Simulation summary

Formula, Symmetry, System, Theory, Electron work function [eV], experiment
TaWGeSi3, Amm2, "(010) surface, 9.2 Å film", PBEsol, 4.34, -
orthorhombic PtNi₂Al₃ (010), Cmmm, d_slab = 18.5 Å, PBE, 4.90, -
PtSn4, Ccce, "(110) surface, 11.2 Å film", r2SCAN+rVV10, 4.26, "PtSn4 (orthorhombic PtSn4, Ccce): work function = 4.7 eV (film, (010) face, photoemission secondary electron cut-off)"
rocksalt zirconium nitride (001), Fm3̄m, d_slab = 11.5 Å, PBE, 2.35, ZrN (Fm-3m): work function = 3.9 eV